Measurements on ScIn3 (Pm-3m) find a volume of 22.18 Å³/atom (diffraction). DFT (PBE) gives L12 ScIn3 a volume of 23 A^3/atom.
In experiments on SiO2 (C2/c), the volume is 17.22 Å³/atom (diffraction). BKS (force field) predicts that SiO2 (space group C2/c) (remark: doubtful: it relaxed to a cell whose proportions differ from the given one's by over 8%) has a volume of 13 A^3/atom.